DFT results

Task: estimate the rVV10 result for Ni2Se3S (C2/m).
Answer: E_form -0.29 eV atom⁻¹

Task: estimate the LDA result for LiScPdSn (F-43m) (remark: doubtful).
Answer: me* 1.11 m_0

Q: What does r2SCAN+SOC give for a (101)-oriented surface of SrCu4Sn2 (I4/mcm) (14.0-Å-thick slab) (remark: doubtful: it includes the strain energy of another functional's geometry)?
A: The surface formation energy is 0.95 J m⁻².

Task: estimate the LDA result for a neutral platinum vacancy defect in SrPtO3 (Cmcm) (cell size N_atoms = 30) (remark: doubtful: the moment doesn't fit the electron count, so bands are partly filled on this k-mesh).
Answer: calculated largest energy gap near the Fermi level 0.306 eV and calculated E_gap (HOMO-LUMO) 0.000 eV

Q: What does LDA give for the (001) surface of ZrGe (Pnma) (10.7 Å film)?
A: The electronic density of states near the Fermi level (within about 0.2 eV) is 0.515 states/eV per atom.

Q: What does HSE06 give for a (110)-oriented surface of half-Heusler MnRhSb (6.4-Å-thick slab) (remark: doubtful)?
A: The electron spin polarization in an energy window around EF is 21.60 %.

Q: What does PBEsol give for Ba3UAgS6 (R-3c)?
A: The a-axis lattice constant is 12.10 angstrom and the c lattice constant is 13.69 angstrom.

Q: What does HSE06@PBE give for a 2D sheet of 2H-tungsten disulphide (4L)?
A: The calculated band gap is 1.65 eV.
Measurements on WS2 (2H monolayer, P63/mmc) find an optical gap of 2.04 eV (monolayer, film, 280 K, photoluminescence).

Task: estimate the r2SCAN result for a neutral copper vacancy defect in Ti2MnPt2CuAl2 (P-4m2) (cell size N_atoms = 32).
Answer: electronic density of states near the Fermi level (within about 0.4 eV) 0.330 states/eV per atom

Task: estimate the HSE06 result for boron substituting for carbon (next to 1 Al) in Y3AlC3 (Pmma) (1 out of 12).
Answer: ΔE_sub 1.02 eV

Q: What does LDA give for a (11-20)-oriented surface of Zr3C2 (R-3m) (6.6-Å-thick slab) (remark: doubtful: it includes the strain energy of another functional's geometry)?
A: The surface formation energy is 2.92 J m⁻².

Q: What does HSE06 give for a neutral chromium vacancy defect in CrAg3S4 (I-42m) (32 atoms per supercell, pure elements as reference) (remark: doubtful: it includes the strain energy of another functional's geometry)?
A: The defect formation enthalpy ΔHf is 5.75 eV.

Q: What does MS0 give for a (010)-oriented surface of FrRbO4 (C2/m) (6.4-Å-thick slab)?
A: The electron work function is 3.88 eV.

Q: What does GW (G0W0 from r2SCAN) give for selenium substituting for chlorine in rorisite (CaFCl) (P4/nmm) (+1.2% biaxial strain in the (001) plane, 1/8 doping)?
A: The calculated largest energy gap near the Fermi level is 4.438 eV and the calculated E_gap (HOMO-LUMO) is 2.860 eV.

Q: What does r2SCAN give for neutral zinc on the copper site in H6Cu3ZnO6Cl2 (P-3m1) (cell size N_atoms = 36)?
A: The total spin moment ms of the cell is 5 μB and the highest spin magnetic moment among all atomic sites is 0.705 μB.

Q: What does HSE06 give for YZrGe (P4/nmm) (remark: doubtful: it includes the strain energy of another functional's geometry)?
A: The E_form is -0.83 eV atom⁻¹.

Q: What does PBEsol give for a (11-20)-oriented surface of LiLuTe2 (P-3m1) (4.2-Å-thick slab)?
A: The CBM depth below vacuum is 4.03 eV.

Task: estimate the r2SCAN result for carbon substituting for nitrogen (next to 1 Ga, 2 Ge and 1 Zn) in Zn3Ga2Ge3N8 (P-4) (1 out of 16).
Answer: a-axis lattice constant 4.542 angstrom, c lattice constant 8.877 angstrom, doped-site bond distance d_avg, averaged over the 4 nearest neighbours 1.982 angstrom and change in average atomic volume 0.639 %

Task: estimate the r2SCAN result for neutral vanadium on the molybdenum site (site 1 of 4) in V3Mo5N8 (P2/m) (32 atoms per supercell, pure elements as reference).
Answer: defect formation enthalpy ΔHf -1.67 eV

Q: What does PBEsol give for Cs2Ga3 (Fmmm)?
A: The calculated E_gap (HOMO-LUMO) is 0.000 eV.

Task: estimate the HSE06+D3 result for a 2D sheet of In2TeSe (Cm) (layer number N = 1) (remark: doubtful).
Answer: CBM depth below vacuum 3.55 eV

Q: What does r2SCAN give for the neutral phosphorus self-interstitial in LaPO4 (lanthanum orthophosphate) (P6_222) (36 atoms per supercell, pure elements as reference)?
A: The defect formation enthalpy ΔHf is 3.26 eV.

Task: estimate the HSE06 result for CuAgCdGeSe2Te2 (P1).
Answer: a-axis lattice constant 6.082 angstrom, lattice parameter b 6.099 angstrom, c lattice constant 7.325 angstrom, ρ 5.784 g/cm^3, avg. NN distance rNN 2.521 angstrom and Ag–neighbour distance averaged over the 4 closest atoms 2.708 angstrom

Task: estimate the MACE-MPA-0 (machine-learned potential) result for Zr4Au4AlGa3 (P-43m).
Answer: isotropic aggregate VS 2.006 km s⁻¹ and elastic Debye temperature θD 243.2 K